At the DFT (PBE) level, BaAl$_4$(100) surface [I4/mmm] (slab thickness = 4.5 Å) shows a density of states within about 0.2 eV of the Fermi level of 0.708 states/eV per atom.

According to DFT (PBE), a thin (010)-oriented layer of lanthanum nickel dicarbide (approximately 9 Å thick, indexed in the ordered unit cell, with Si on the outermost C sites) has a work function of 4.17 eV.

At the MS2 level, aluminium arsenide(110) surface (slab thickness = 18.2 Å) shows an ionization energy of 5.62 eV. Experimentally, AlAs (F-43m) has an ionisation energy of 6 eV.

According to PBE+D3(BJ), Ca$_6$SiGeO$_2$ [Imm2] (remark: doubtful: the gap is so narrow that the bands may be crossed or inverted) has a calculated band gap of 0.08 eV. Experimentally, Ca6SiGeO2 (alloy, Pnma) has a band gap of 0.84 eV (diffuse reflectance).

According to MACE-MPA-0 (machine-learned potential), a neutral Ge monovacancy (V$_{Ge}$) (next to 4 Ge) in ordered Ge$_{0.4}$Si$_{0.6}$ [C2/m] (30-atom cell, Si-rich growth conditions) has a formation energy of 1.72 eV.

According to DFT (PBE), a two-dimensional structure of gallium(II) selenide has an ionization energy of 5.60 eV.

According to PET-OMAD-S (machine-learned potential), ScZrGa$_2$(110) surface [Pmmm] (slab thickness = 9.6 Å) has a surface energy of 1.38 J/m2.

At the rigid-ion Morse (force field) level, hexagonal zinc metatitanate(10$\bar{1}$1) surface (slab thickness = 8.4 Å) shows a surface energy of 1.67 J/m2.